HSE06 gives BaAu2Te2 (barium gold telluride) [Pnma] a theoretical least direct gap of 0.88 eV.
r2SCANh predicts that Si2SeS3 [F222] has a theoretical least direct gap of 2.83 eV and a density of 2.38 g/cm³.
PBE gives ZnHfF6 (zinc hafnium fluoride) [Fm-3m] a theoretical least direct gap of 6.65 eV.
r2SCAN predicts that Li8Bi2O7 (lithium bismuth oxide) [C2/m] has a theoretical least direct gap of 3.49 eV.
HSE06 gives K3VS4 (potassium vanadium sulfide) [I-43m] a theoretical least direct gap of 2.48 eV.
r2SCAN+rVV10 predicts that PtSnBr6 [R3] has a theoretical least direct gap of 1.29 eV.
r2SCANh gives HfTi2O6 (hafnium titanium oxide) [P-3] a theoretical least direct gap of 4.29 eV and a density of 6.27 g/cm³.
HSE06 predicts that TlCrS2 [R-3m] has a theoretical least direct gap of 1.71 eV and a density of 6.40 g/cm³.
HSE06 predicts that P4S6 [P21/m] has a theoretical least direct gap of 3.06 eV.
r2SCAN predicts that LiCN [P63mc] has a theoretical least direct gap of 5.48 eV.
r2SCAN+D4 gives VOBr2 [Imm2] a theoretical least direct gap of 1.71 eV.
r2SCAN gives SrFeAsF [P4/nmm] a theoretical least direct gap of 0.59 eV.
HSE06 predicts that CaZr(BO3)2 [R-3] has a theoretical least direct gap of 6.29 eV.
HSE06 predicts that Na4Mg(CN2)3 [Im-3m] has a theoretical least direct gap of 5.01 eV.
r2SCAN+rVV10 predicts that Rb2Ag2CrS4 (rubidium silver chromium sulfide) [Ibam] has a theoretical least direct gap of 0.67 eV.
r2SCAN predicts that SrBe9O10 [P3] has a theoretical least direct gap of 5.15 eV.
HSE06 gives SrCu2SiS4 [I-42m] a theoretical least direct gap of 2.54 eV. Experimentally, SrCu2SiS4 (P31) has a smallest direct gap of 3.4 eV (powder, diffuse reflectance).
HSE06 gives Tl6SnI10 (thallium tin iodide) [P-31c] a theoretical least direct gap of 1.41 eV.
r2SCAN gives CuP2O6 [I-42d] a theoretical least direct gap of 2.64 eV.
HSE06 gives BeCO3 [Ama2] a theoretical least direct gap of 8.00 eV.
r2SCAN+U gives double perovskite Ca2FeWO6 a theoretical least direct gap of 1.26 eV.
HSE06 gives ScIBr2 [C2/m] a theoretical least direct gap of 3.72 eV.
HSE06 gives KIn3S4 (potassium indium sulfide) [Cm] a theoretical least direct gap of 2.67 eV.
HSE06 gives WO3 [P63] a theoretical least direct gap of 3.81 eV. In the lab, WO3 (P21/c) shows a smallest direct gap of 3.5 eV (direct optical gap, photoelectrochemical).
HSE06 gives LiCu2VSe4 (lithium copper vanadium selenide) [Pma2] a theoretical least direct gap of 1.72 eV.
r2SCAN+U+rVV10 gives RbMnCl4 (rubidium manganese chloride) [P-1] a theoretical least direct gap of 1.33 eV.
HSE06 gives Nd2O2Se [P-3m1] (remark: 4f levels left out) a theoretical least direct gap of 3.63 eV.
PBE gives LiCrVF6 (lithium chromium vanadium fluoride) [P42nm] a theoretical least direct gap of 0.17 eV.
HSE06 predicts that Bi2Sn2Se5 (bismuth tin selenide) [P-3m1] has a theoretical least direct gap of 0.59 eV.
r2SCANh predicts that HgSi2O5 [Cmm2] has a theoretical least direct gap of 4.45 eV, a density of 4.67 g/cm³ and an energy above competing phases of 148 meV/atom.
r2SCAN predicts that LiCo2Mn3O8 (lithium cobalt manganese oxide) [Cm] has a theoretical least direct gap of 0.73 eV.
HSE06 gives RbK2Cu3P2 (rubidium potassium copper phosphide) [R-3m] a theoretical least direct gap of 2.08 eV.